compound  symmetry  case  expt.  functional  remark  result
In8Ga3N11  Cmc2_1  -  -  DD-RSH-CAM with spin-orbit coupling  -  calculated bandgap energy 1.2 eV
Ca5Ag12CdTe12  P-31m  -  -  HSEsol  -  calculated band gap including spin-orbit coupling 0.52 eV; density ρ 6.59 g/cm3; E_hull (compound itself excluded from the hull) 16 meV per atom
BiAsS4  P21  (10-4) surface  -  r2SCAN+rVV10  perhaps lowered by a distortion  surface energy γ 0.2 J m⁻²
K3O  P6_3/mcm  -  -  r2SCAN+D3  -  formation energy per atom -0.9 eV/atom
rock-salt NaF  Fm-3m  -  band gap = 11.5 eV (approximate value)  hybrid DFT (HSE06)  -  calculated bandgap energy 8.6 eV
ScAlHf3MoN6  C2  H_i  -  DFT (r2SCAN)  -  Eb of one added H atom -1.72 eV; volume change on inserting one H atom 3.2 Å3; net spin moment change of the simulation cell after inserting one hydrogen atom 0.00 μB
LiMgCl3  R3c  Cl vacancy  -  the study of a defect in DD-RSH-CAM (with r2SCAN+rVV10's lattice and size correction)  -  EC − ED of the anion vacancy (DD-RSH-CAM) 2.47 eV; DD-RSH-CAM acceptor transition level of the defect relative to the valence band maximum 6.30 eV; deepest defect level from the nearest band edge (DD-RSH-CAM) 2.47 eV
Ba2TaSbO6  R3  -  -  hybrid DFT (HSE06)  -  calculated minimum direct energy gap 3.86 eV; calculated band gap including spin-orbit coupling 3.31 eV
lead dioxide  Pbca  -  PbO2 (tetragonal, P42/mnm): formation enthalpy = -277.4 kJ/mol (298 K)  DFT (r2SCAN)  -  formation energy per atom -0.9 eV/atom
bismuth dioxide  C2/c  -  volume = 13.98 Å³/atom (diffraction)  hybrid DFT (HSE06)  -  volume 15 Å³ per atom
CdZnTe2  P-4m2  -  -  DD-r2SCANH with spin-orbit coupling  -  calculated bandgap energy 1.8 eV
ScNbFe3Ni  R3m  -  -  DFT (r2SCAN)  -  G 77 GPa; elastic modulus (E) 197 GPa
K2Cu3AlTe4  C222  -  -  DFT (r2SCAN)  -  density ρ 5.00 g/cm3; E_hull (compound itself excluded from the hull) 34 meV per atom; cohesive energy per atom 3.21 eV/atom
Cs4ZnSe3  Pnma  (001) surface  -  r2SCAN+rVV10  -  surface energy γ 0.3 J m⁻²
Si5C5H2  P-3m1  -  -  hybrid DFT (HSE06)  -  calculated minimum direct energy gap 4.11 eV
LiInHfS4  P4_122  -  -  r2SCAN+rVV10  -  density ρ 4.74 g/cm3; E_hull (compound itself excluded from the hull) 18 meV per atom; cohesive energy per atom 4.72 eV/atom
RbAl6Si2F27  R32  -  -  DFT (r2SCAN)  -  calculated bandgap energy 8.0 eV
CsSc2ZrAsTe3  R3m  (0001) surface  -  DFT (r2SCAN)  -  surface energy γ 0.3 J m⁻²
BaPtAl4Si2  P4/mmm  -  -  DFT (r2SCAN)  -  E_surf for the lowest-energy termination of the most easily formed face 0.35 J m⁻²; Φ (lowest-energy face, lowest-energy termination) 1.88 eV
Ac2SbTe  P4/mmm  -  -  r2SCAN+rVV10  -  net magnetic moment μ 0.0 μ_B/atom
Cs7SbTe2  Immm  -  -  r2SCAN+rVV10  -  G 5 GPa; elastic modulus (E) 13 GPa
CaPtSiO5  Pbam  -  -  DFT (r2SCAN)  -  formation energy per atom -2.2 eV/atom
Cs3Cu3P2  R-3m  -  -  DFT (r2SCAN)  -  compression modulus 24 GPa
CoAlO3  Pna2_1  -  -  DFT (r2SCAN)  -  G 172 GPa; elastic modulus (E) 426 GPa
ZnGe2P2  I4_1/amd  -  -  r2SCAN+rVV10  -  net magnetic moment μ 0.0 μ_B/atom
Nd2Te3  Pnma  -  Nd2Te3 (phase not stated): band gap = 0.8 eV  DFT (r2SCAN)  4f levels left out  calculated bandgap energy 0.2 eV
InGa3S6  Pc  -  -  r2SCAN+rVV10  -  compression modulus 37 GPa
Tl2TiF6  P6_3mc  -  -  DFT (r2SCAN)  -  net magnetic moment μ 0.0 μ_B/atom
beryllium sulfide  Cc  -  BeS (F-43m): bulk modulus = 105 GPa  DFT (r2SCAN)  -  compression modulus 84 GPa
Ti2TcAl  Pmma  -  -  DFT (r2SCAN)  -  net magnetic moment μ 0.0 μ_B/atom
LaIr3O6  C2/m  -  -  DFT (r2SCAN)  -  compression modulus 146 GPa
Nb2S5  P321  (11-20) surface  -  r2SCAN+D4  -  surface energy γ 0.0 J m⁻²